Computed values

Crystal; Space group; Case; Functional; Remark; Result; expt.
orthorhombic FeNaRb2Br6; Immm; spins parallel; HSE06 hybrid DFT; -; largest on-site spin moment 4.015 Bohr magnetons; -
BeSe; P-3m1; -; rev-vdW-DF2; -; "Hill-averaged shear modulus GH 20.37 GPa; polycrystalline Young's modulus (Hill) 51.41 GPa; elastic tensor component C11 135.1 GPa; elastic tensor component C12 35.78 GPa; elastic tensor component C13 5.17 GPa"; -
rhombohedral GaFe3Mn2S8; R-3m; -; GGA-PBEsol; -; net magnetization 0.5 μB per atom; -
trigonal Zn3Be3Se5Te; P3m1; -; GGA-PBEsol; -; "harmonic average of the effective mass of holes over crystal directions 0.303 mₑ; Hill-averaged shear modulus GH 33.66 GPa; polycrystalline Young's modulus (Hill) 86.42 GPa; elastic tensor component C11 110.8 GPa; elastic tensor component C12 43.97 GPa"; -
monoclinic C7H6Cl4N2O2; Cc; at 4 GPa; rVV10; -; volume per atom 11 Å³/atom; C7H6Cl4N2O2 (Cc) at ambient pressure: volume 13.28 Å³/atom (295 K, diffraction)
ZrTi7S8; P-6m2; -; rev-vdW-DF2; doubtful: the average over energy may be far from the value at the Fermi level itself, and can even change the other way; density of states within about 0.4 eV of the Fermi energy 0.347 states/eV per atom; -
rhombohedral BiAlMg2O6; R3; +0.8% biaxial strain in the (0001) plane; HSE06 hybrid DFT; -; lattice strain perpendicular to the (0001) planes -0.519 %; -
trigonal Zr4S2Se5Te; P3m1; -; rSCAN; -; density of states within about 0.4 eV of the Fermi energy 0.206 states/eV per atom; -
hexagonal CrP2; P6_3/mmc; -; RPA@r2SCAN; -; formation energy from the elements -0.3 eV per atom; -
monoclinic Pb2Zn2KRb3; Pm; -0.75% biaxial strain in the (001) plane; DFT-LDA; doubtful: the gap is so narrow that the bands may be crossed or inverted; computed bandgap 0.1 eV; -
cubic SnO2; Fd-3m; -3.6% uniaxial strain along [110], other dimensions held; HSE06 hybrid DFT; -; computed bandgap 3.8 eV; unstrained SnO2 (rutile, P42/mnm): band gap 3.8 eV (powder, UV-vis-NIR diffuse reflectance)
tetragonal SbSiSe; P4/nmm; -; r2SCAN+rVV10; -; "density 5.643 g/cm³; ⟨dNN⟩ 2.768 Å; lattice constant a 3.639 Å; unit-cell edge length c 10.17 Å; mean distance d_avg of the 8 nearest atoms from the Sb site 2.961 Å"; -